Computed values

Zn8Cd7GdGeTe7Se8 (space group R3m, No. 160) by r2SCAN+rVV10 (remark: the magnetic order is undecided) → largest local moment 7.14 μ_B, magnetization 0.10 T, magnetic energy difference ΔE = E_other − EFM (lowest-energy other order) -1 meV per magnetic atom
Ti2MnFe3Ge2 (titanium manganese iron germanide) (space group P-4m2, No. 115) by r2SCAN meta-GGA (remark: the magnetic order is undecided) → largest local moment 0.98 μ_B, magnetization 0.12 T, absolute spin polarisation at the Fermi level 92 %, magnetic energy difference ΔE = E_other − EFM (lowest-energy other order) 4 meV per magnetic atom
GdNaGe28Se6S24 (space group P-1, No. 2) by r2SCAN meta-GGA (remark: the magnetic order is undecided) → largest local moment 6.96 μ_B, magnetization 0.06 T, magnetic energy difference ΔE = E_other − EFM (lowest-energy other order) 0.0 meV per magnetic atom
NaWN2 (sodium tungsten nitride) (space group P6_3/mmc, No. 194) by r2SCAN meta-GGA (remark: the magnetic order is undecided) → largest local moment 0.20 μ_B, magnetization 0.00 T, absolute spin polarisation at the Fermi level 0.00 %, magnetic energy difference ΔE = E_other − EFM (lowest-energy other order) 0.0 meV per magnetic atom
AlTi2Se4 (aluminum titanium selenide) (space group P2_1/m, No. 11) by r2SCAN+rVV10 (remark: the magnetic order is undecided) → largest local moment 1.06 μ_B, magnetization 0.10 T, absolute spin polarisation at the Fermi level 10 %, magnetic energy difference ΔE = E_other − EFM (lowest-energy other order) -8 meV per magnetic atom
CsTi3GaSb4 (cesium titanium gallium antimonide) (space group P6/mmm, No. 191) by r2SCAN+rVV10 (remark: the magnetic order is undecided) → largest local moment 0.53 μ_B, magnetization 0.09 T, absolute spin polarisation at the Fermi level 13 %, magnetic energy difference ΔE = E_other − EFM (lowest-energy other order) 0.0 meV per magnetic atom
intermetallic Sc2Rh (space group I4/mmm, No. 139) by r2SCAN meta-GGA → largest local moment 0.25 μ_B, magnetization 0.22 T, absolute spin polarisation at the Fermi level 59 %, magnetic energy difference ΔE = E_other − EFM (lowest-energy other order) 18 meV per magnetic atom
CrNa3Ge12Te16 (space group R3m, No. 160) by r2SCAN meta-GGA (remark: the magnetic order is undecided) → largest local moment 3.18 μ_B, magnetization 0.00 T, absolute spin polarisation at the Fermi level 0.00 %, magnetic energy difference ΔE = E_other − EFM (lowest-energy other order) -1 meV per magnetic atom
MnAlI3 (manganese aluminum iodide) (space group R-3, No. 148) by r2SCAN+U+rVV10 → largest local moment 4.62 μ_B, magnetization 0.00 T, magnetic energy difference ΔE = E_other − EFM (lowest-energy other order) -3 meV per magnetic atom
GdRuO4 (gadolinium ruthenium oxide) (space group C2/c, No. 15) by r2SCAN meta-GGA → largest local moment 6.85 μ_B, magnetization 0.00 T, magnetic energy difference ΔE = E_other − EFM (lowest-energy other order) -25 meV per magnetic atom
intermetallic ZrFe4Al8 (space group I4/mmm, No. 139) by r2SCAN meta-GGA → largest local moment 1.89 μ_B, magnetization 0.40 T, absolute spin polarisation at the Fermi level 8 %, magnetic energy difference ΔE = E_other − EFM (lowest-energy other order) 14 meV per magnetic atom
Ca47Sc2Al17 (space group P1) by r2SCAN meta-GGA → largest local moment 0.24 μ_B, magnetization 0.00 T, absolute spin polarisation at the Fermi level 0.00 %, magnetic energy difference ΔE = E_other − EFM (lowest-energy other order) -6 meV per magnetic atom
Ti6GaC3 (space group P21/m) by r2SCAN meta-GGA (remark: the magnetic order is undecided) → largest local moment 0.09 μ_B, magnetization 0.04 T, absolute spin polarisation at the Fermi level 9 %
Al3VO6 (aluminum vanadium oxide) (space group Pc, No. 7) by r2SCAN+U → largest local moment 1.51 μ_B, magnetization 0.00 T, magnetic energy difference ΔE = E_other − EFM (lowest-energy other order) -1 meV per magnetic atom
Co3Al2O6 (space group C2/m) by r2SCAN+U → largest local moment 2.57 μ_B, magnetization 0.00 T, magnetic energy difference ΔE = E_other − EFM (lowest-energy other order) -6 meV per magnetic atom
BaCoS2 (space group P21/m) by r2SCAN meta-GGA → largest local moment 2.22 μ_B, magnetization 0.00 T, magnetic energy difference ΔE = E_other − EFM (lowest-energy other order) -132 meV per magnetic atom [experiment: BaCoS2 (P4/nmm): ordered moment 3 μB (for Co, roughly, by neutron diffraction, on a powder)]